We ran HSE06@PBE on the (11-20) ordered InP0.5As0.5 surface (space group P3m1) (slab thickness = 8.4 Å) and found that its computed band gap is 1.9 eV. When SrAlGa3 (space group I-4m2) is calculated with PBE, the computed band gap is 0.0 eV. We ran r2SCAN on Fe2BaSe3 (space group Pnma) (remark: not the ground state) and found that its computed band gap is 0.0 eV. As measured, Fe2BaSe3 (Pnma) has a band gap of 0.25 eV (single crystal, 300 K, optical conductivity onset from reflectivity). When the (010) Al5P2As2Sb surface (space group Imm2) (slab thickness = 6.0 Å) is calculated with HSE06, the computed band gap is 0.4 eV.